Computed values

Formula & Symmetry & Case & observed & Theory & Calculated energy gap [eV] \\
\hline
monoclinic Al4BaSe7 & #7 & geometry from r2SCAN plus rVV10 nonlocal correlation & - & evGW0 & 4.30 \\
MgCr2O4 & Cmcm & - & MgCr2O4 (Fd-3m): band gap 3.47 eV (nanostructure, UV-vis absorbance) & r²SCANh & 3.48 \\